Simulation summary

According to rVV10, a two-dimensional structure of SnHgSe$_{2}$ [R3m] (3 layers) (remark: doubtful) has a vacuum work function of 4.54 eV.
At the DFT-HSE06 level, Pt-site Au (Au$_{\mathrm{Pt}}$) in BaSrPt [F-43m] (1 in 8) (remark: doubtful) shows a cell spin magnetic moment of 0.500 μB and a max. atomic spin moment m$_{s}$ of 0.021 μB.
At the WC level, V substituting for Ti in TiCu2Al [Fm-3m] (25% V) shows a DOS within ~0.4 eV of E$_{F}$ of 0.544 states/eV per atom, a spin polarization near E$_{F}$ of 26.19 % and a max. atomic spin moment m$_{s}$ of 1.507 μB.
According to DFT-r2SCAN, the (010) face of NiIn$_{2}$ [Fddd] (9.4 Å film) has an avg. NN distance r$_{NN}$ of 2.589 Å, a film thickness t from the outermost nuclear positions of 8.619 Å and a closest atom–atom distance of 2.534 Å.
At the DFT-HSE06 level, the (10-11) surface of SrTiO3 [R-3] (17.8 Å film) shows an ionization energy of 5.40 eV. In experiments on SrTiO3 (cubic perovskite, Pm-3m), the ionisation energy is 7.5 eV ((001) face, photoelectron spectroscopy).
At the DFT (LDA) level, the (100) face of VZnGa$_{2}$ [I-4m2] (9.1 Å film) shows a DOS within ~0.2 eV of E$_{F}$ of 0.764 states/eV per atom, a spin polarization near E$_{F}$ of -1.43 % and a max. atomic spin moment m$_{s}$ of 1.703 μB.
At the DFT (LDA) level, the neutral Ag vacancy (V$_{\mathrm{Ag}}$) in Ag$_{4}$BiSb [F-43m] (24-atom cell) shows a DOS within ~0.4 eV of E$_{F}$ of 0.400 states/eV per atom.
At the DFT (LDA) level, the (010) surface of In3Al2NP4 [Cm] (5.9 Å film) shows an electron affinity χ of 4.76 eV.
According to DFT-r2SCAN, a neutral H interstitial in Ca4BiTe2I [I4/mmm] (32-atom cell) has a calculated gap between the highest occupied and lowest unoccupied levels of 0.000 eV.
At the DFT-r2SCAN level, the (010) face of Al$_{3}$PAs$_{2}$ [Cmc2$_{1}$] (10.3 Å film) shows an electron affinity χ of 3.73 eV.
At the DFT-PBEsol level, Sn-site Ca (Ca$_{\mathrm{Sn}}$) (site 1 of 2) in FeSn$_{2}$ [Fmmm] (1 in 24) shows a DOS within ~0.4 eV of E$_{F}$ of 0.584 states/eV per atom, a spin polarization near E$_{F}$ of 0.15 %, a cell spin magnetic moment of 0.485 μB and a max. atomic spin moment m$_{s}$ of 1.796 μB.
According to DFT-r2SCAN, the (101) face of Mg$_{2}$Au$_{3}$Bi [P4/mmm] (6.3 Å film) (remark: doubtful) has a DOS within ~0.2 eV of E$_{F}$ of 0.388 states/eV per atom.
At the DFT-PBEsol level, ordered GaP$_{0.6}$As$_{0.4}$ [Cm] (remark: without LO-TO splitting) shows a highest-frequency Γ mode without LO–TO splitting of 367 cm⁻¹.
At the PET-OMat-S (machine-learned potential) level, the (001) face of VSn [I4/mmm] (14.8 Å film) shows a surface formation energy of 0.54 J/m².
At the DFT-PBEsol level, Ag$_{5}$Sn [Cmmm] shows an average volume per atom of 17.6 Å3/atom.
At the DFT-HSE06 level, the neutral La vacancy (V$_{\mathrm{La}}$) (site 1 of 5) in La$_{14}$YAl [P4/mmm] (32-atom cell, from the pure elements) (remark: doubtful: it includes the strain energy of another functional's geometry) shows a defect formation energy of 1.30 eV.
At the HISS level, the neutral P vacancy (V$_{\mathrm{P}}$) (site 2 of 4) in ordered In$_{0.2}$Al$_{0.8}$P$_{0.8}$As$_{0.2}$ [Imm2] (30-atom cell) (remark: doubtful) shows a calculated widest gap in the density of states around E$_{F}$ of 0.640 eV and a calculated gap between the highest occupied and lowest unoccupied levels of 0.640 eV.
At the vdW-DF-C09 level, a slab cut parallel to the (10-10) plane of Ag$_{5}$Al (about 9 Å thick ({11-20} on the underlying hexagonal axes)) shows a vacuum work function of 4.26 eV.
At the DFT-r2SCAN level, MnPd$_{2}$Ga [I4/mmm] shows a DOS within ~0.4 eV of E$_{F}$ of 0.396 states/eV per atom, a spin polarization near E$_{F}$ of -19.19 % and a max. atomic spin moment m$_{s}$ of 4.132 μB.
According to r2SCAN+rVV10, the neutral Ba vacancy (V$_{\mathrm{Ba}}$) in Ba$_{2}$CaCr$_{2}$O$_{6}$ [I4/mmm] (44-atom cell, from the pure elements) (remark: doubtful: it includes the strain energy of another functional's geometry) has a defect formation energy of 5.93 eV.
According to HISS, a two-dimensional structure of ordered MoS$_{1.4}$Se$_{0.2}$Te$_{0.4}$ [Cm] (2 layers) (remark: doubtful) has an electron affinity χ of 4.31 eV.
According to WC, ordered La$_{3}$GeTe$_{1.5}$S$_{0.5}$ [P-1] has a DOS within ~0.4 eV of E$_{F}$ of 0.398 states/eV per atom.
According to DFT-PBEsol, ordered Nb$_{3}$Se$_{0.25}$S$_{0.75}$ [Fm-3] has an E$_{form}$ of -0.28 eV atom⁻¹.
According to DFT-PBEsol, a neutral Rh-on-Al antisite in Hf3RhCu2Al3 [P31m] (54-atom cell) has a DOS within ~0.4 eV of E$_{F}$ of 0.677 states/eV per atom.